Computed values

| Formula | Space group | Case | Functional | Calculated band gap [eV] | observed |
|---|---|---|---|---|---|
| orthorhombic In₃PAs₂ | Pmm2, orthorhombic | (001) in-plane biaxial strain of +2%, no out-of-plane cell relaxation | HSE06 | 0.4 | unstrained In3PAs2 (alloy, F-43m): band gap = 0.7 eV (0 K, transmission edge and photoluminescence) |
| rhombohedral TlScSe₂ | R3̄m, rhombohedral | -2.4% [0001] uniaxial strain | revPBE | 0.3 | - |
| monoclinic ordered MoSSe₀.₂₅Te₀.₇₅ | Pm, monoclinic | - | HSE06 | 1.3 | - |
| orthorhombic MoGeSi | Cmmm, orthorhombic | +1.2% [001] uniaxial strain | optB88-vdW | 0.0 | - |
| rhombohedral ordered Hf₀.₅Zr₀.₅H₂ | R3̄m, rhombohedral | - | PBE | 0.0 | - |
| tetragonal Ca₄PBiO | I4mm, tetragonal | (100) in-plane biaxial strain of +1%, no out-of-plane cell relaxation | PBE | 1.1 | - |
| 2H-CuYO₂ | P6₃/mmc, hexagonal | external pressure of 6 GPa | HSE06 | 4.1 | CuYO2 (phase not stated) at ambient pressure: optical gap = 3.5 eV |
| NaNbO3 | Amm2 | - | GW (G0W0 from PBE) | 3.4 | NaNbO3 (Pbcm): optical gap = 3.5 eV (at an unstated temperature, by electron energy-loss spectroscopy, on a polycrystal) |
| tetragonal ordered Mg₀.₂Zn₀.₈O | I4̄m2, tetragonal | -2.25% [001] uniaxial strain | HSEsol | 2.7 | Mg0.2Zn0.8O (alloy, wurtzite, P63mc): optical gap = 3.75 eV (film, 300 K, nominal composition, Mg fraction 0.1725 by EDX, Tauc plot of absorption) |
| B2AsSb | P-4m2 | - | PBE | 0.8 | - |
| rhombohedral ordered LiTa₀.₅Nb₀.₅O₃ | R3̄, rhombohedral | -1.2% [0001] uniaxial strain | HSE06@PBE | 4.8 | - |
| Ti₂CSn MAX phase | P6₃/mmc, hexagonal | -0.8% (0001) biaxial strain | PBEsol | 0.0 | - |
| Al2Te3 | R3 | - | HSE06@PBE | 1.3 | Al2Te3 (hexagonal, P63mc): band gap = 2.3 eV |
| rhombohedral ordered Mg₀.₅Zn₀.₅O | R3m, rhombohedral | (0001) in-plane biaxial strain of +2.4%, no out-of-plane cell relaxation | PBE | 1.4 | Mg0.5Zn0.5O (alloy, P63mc): band gap = 4.5 eV (film) |
| W7Mo | Pm-3 | - | PBEsol | 0.0 | - |
| orthorhombic Ti₃CN₂ | Cmcm, orthorhombic | - | PBEsol | 0.0 | - |